First-principles data

| Formula | Space group | Case | Functional | Remark | Result | lab value |
|---|---|---|---|---|---|---|
| KAsGeO | No. 160 | - | HSE06@PBE | - | calculated smallest valence-to-conduction band gap at the same k-point 1.495 eV | - |
| GeZrO3 | No. 38 | - | DFT-PBEsol | - | formation energy -2.4 eV/atom | - |
| CuBiSCl2 | No. 63 | -2% [010] uniaxial strain | MACE-MPA-0 (machine-learned potential) | - | softest optical mode frequency at q = 0 (negative if unstable) -46.42 cm-1 | - |
| PtPdSe4 | No. 14 | (001)-plane biaxial strain: -0.5% | rev-vdW-DF2 | - | V/N 22 Å^3/atom | - |
| AgCl | F-43m | +3% uniaxial strain along [110] | PET-OMAD-S (machine-learned potential) | - | V/N 26 Å^3/atom | unstrained AgCl (Fm-3m): volume = 21.33 Å³/atom (diffraction) |
| KLaTiNbO6 | F-43m | at 2.5 GPa | PET-OMat-S (machine-learned potential) | - | V/N 13 Å^3/atom | - |
| BaFeO3 | No. 194 | - | DFT (r2SCAN) | - | calculated E_gap 0.0 eV | - |
| Fe4Se3F5 | No. 63 | - | hybrid DFT (HSE06) | not the ground state | magnetic moment 1.2 μB/atom | - |